At the rVV10 level, Ti3S2Se3Te [P3m1] shows a mean density of states in a window of roughly ±0.2 eV centred on EF of 0.384 states/eV per atom, a shear modulus (VRH average) of 21.87 GPa, a Young's modulus (Voigt–Reuss–Hill average) of 54.98 GPa, an elastic stiffness coefficient c11 of 102.7 GPa, an elastic stiffness coefficient c12 of 27.26 GPa and an elastic stiffness coefficient c13 of 15.49 GPa.
According to PBEsol, magnesium scandium vanadium nitride (MgScV₂N) [P4/mmm] has a mean density of states in a window of roughly ±0.2 eV centred on EF of 0.817 states/eV per atom, a shear modulus (VRH average) of 57.93 GPa, a Young's modulus (Voigt–Reuss–Hill average) of 154.1 GPa, an elastic stiffness coefficient c11 of 234.1 GPa, an elastic stiffness coefficient c12 of 187.5 GPa and an elastic stiffness coefficient c13 of 62.46 GPa.
According to PBEsol, ZnSnBi₂ intermetallic [I4̄2d] (uniaxially strained by +0.75% along [001]) has a mean density of states in a window of roughly ±0.2 eV centred on EF of 0.106 states/eV per atom, a strain energy Es of 0.190 meV per atom and a σ_uniaxial (tensile > 0) of 0.230 GPa.
According to HSE12s, TaW₆ intermetallic [R3̄m] has a mean density of states in a window of roughly ±0.2 eV centred on EF of 0.265 states/eV per atom.
At the HSE06 level, ZrRhPdCu intermetallic [Pmmm] shows a mean density of states in a window of roughly ±0.2 eV centred on EF of 0.145 states/eV per atom.
At the OFR2 level, RbMoTeO₆ [P312] (uniaxially strained by -1% along [0001]) shows a mean density of states in a window of roughly ±0.2 eV centred on EF of 0.194 states/eV per atom.
As measured, PtMn (P4/mmm) has an ordered moment of 4.3 μB (for Mn, at room temperature). At the LDA (VWN) level, PtMn [Pm-3m] (remark: not the ground state) shows a mean density of states in a window of roughly ±0.2 eV centred on EF of 0.650 states/eV per atom, a mean Fermi velocity ⟨vF⟩ of 5.453 10⁵ m/s, a spin polarisation near the Fermi level of -39.36 % and a maximum spin magnetic moment on a single atom of 3.750 μ_B.
According to r2SCAN, Hf2InC [R3m] has a mean density of states in a window of roughly ±0.2 eV centred on EF of 0.228 states/eV per atom, a mean Fermi velocity ⟨vF⟩ of 6.623 10⁵ m/s, a free-carrier plasma energy averaged over all directions of 3.986 eV, an intraband plasma frequency ωp (E ∥ ab) of 4.779 eV, a Drude ħω_p (c-axis component) of 1.407 eV and a product of resistivity and electron mean free path, averaged over directions of 23.15 10⁻¹⁶ Ω m².
At the TM level, TiSi [P63/mmc] shows a mean density of states in a window of roughly ±0.2 eV centred on EF of 0.556 states/eV per atom and a mean Fermi velocity ⟨vF⟩ of 5.093 10⁵ m/s.
At the LDA level, hafnium ruthenium nitride (Hf₂RuN₃) [Immm] shows a mean density of states in a window of roughly ±0.2 eV centred on EF of 0.248 states/eV per atom.
According to r²SCAN+D4, AgBrCl [P2₁/m] (uniaxially strained by +1% along [010]) has a mean density of states in a window of roughly ±0.2 eV centred on EF of 0.727 states/eV per atom.
According to TPSS, silver manganese oxide (AgMnO₂) [C2/m] ((100) in-plane biaxial strain of +2%) (remark: not the ground state) has a mean density of states in a window of roughly ±0.2 eV centred on EF of 0.088 states/eV per atom, a spin polarisation near the Fermi level of 84.87 % and a maximum spin magnetic moment on a single atom of 3.623 μ_B.
At the SG4 level, CaIrGa₃ intermetallic [I4mm] shows a mean density of states in a window of roughly ±0.2 eV centred on EF of 0.480 states/eV per atom.
According to LDA, Co₂Pt₂NiAl intermetallic [P4mm] has a mean density of states in a window of roughly ±0.2 eV centred on EF of 1.030 states/eV per atom, a spin polarisation near the Fermi level of -43.13 % and a maximum spin magnetic moment on a single atom of 1.825 μ_B.
Experimentally, unstrained MnSe2 (pyrite, Pa-3) has an ordered moment of 5 μB (for Mn). At the HSE06 level, 1T-MnSe₂ ((0001) in-plane biaxial strain of +2.25%) shows a mean density of states in a window of roughly ±0.2 eV centred on EF of 0.242 states/eV per atom, a spin polarisation near the Fermi level of 84.78 % and a maximum spin magnetic moment on a single atom of 3.856 μ_B.
At the r2SCAN level, Ti₂BP [P6₃/mmc] shows a mean density of states in a window of roughly ±0.2 eV centred on EF of 0.297 states/eV per atom.
At the r2SCAN level, ruthenium oxide (RuO₂) [P4₂/mnm] ((110) in-plane biaxial strain of -1.5%) shows a mean density of states in a window of roughly ±0.2 eV centred on EF of 0.513 states/eV per atom, a strain energy Es of 10.69 meV per atom and a half-trace of the in-plane stress tensor (compression negative) of -11.34 GPa.
At the LDA level, LaCu3 [R-3m] (on the lattice of SrCu3) shows a mean density of states in a window of roughly ±0.2 eV centred on EF of 0.667 states/eV per atom and a mean Fermi velocity ⟨vF⟩ of 4.263 10⁵ m/s.
According to optB88-vdW, Al₂Ga₂NAs₃ [Pmm2] has a mean density of states in a window of roughly ±0.2 eV centred on EF of 0.036 states/eV per atom.
According to AM05, potassium selenide (KSe₈) [I4/mmm] has a mean density of states in a window of roughly ±0.2 eV centred on EF of 0.532 states/eV per atom.
At the LDA level, Ti2Au4Ni2B [I4/mmm] shows a mean density of states in a window of roughly ±0.2 eV centred on EF of 1.304 states/eV per atom, a spin polarisation near the Fermi level of 9.00 % and a maximum spin magnetic moment on a single atom of 0.164 μ_B.
At the MS2 level, niobium ruthenium carbide (NbRuC) [P3m1] shows a mean density of states in a window of roughly ±0.2 eV centred on EF of 0.739 states/eV per atom and a mean Fermi velocity ⟨vF⟩ of 3.860 10⁵ m/s.
According to r2SCAN, Ta₂WNi intermetallic [P4/mmm] has a mean density of states in a window of roughly ±0.2 eV centred on EF of 0.892 states/eV per atom and a mean Fermi velocity ⟨vF⟩ of 3.308 10⁵ m/s.
According to vdW-DF2, Zr2NbIr2 [Immm] (on the lattice of Zr2NbCo2) has a mean density of states in a window of roughly ±0.2 eV centred on EF of 0.823 states/eV per atom.